1H-CaAlSi: calculated and measured properties

### Band gap
| source | value | notes |
|---|---|---|
| PBEsol | 0.00 eV | calculated |
| PBE | 0.00 eV | calculated |
| BEEF-vdW | 0.00 eV | calculated |
| r2SCAN | 0.00 eV | calculated |
| r²SCAN+rVV10 | 0.00 eV | calculated |
| rev-vdW-DF2 | 0.00 eV | calculated |
| PBE+D3 | 0.00 eV | calculated |
| PW91 | 0.00 eV | calculated |
| PBE+rVV10L | 0.00 eV | calculated |
| measured | 0 eV | a metal, no gap |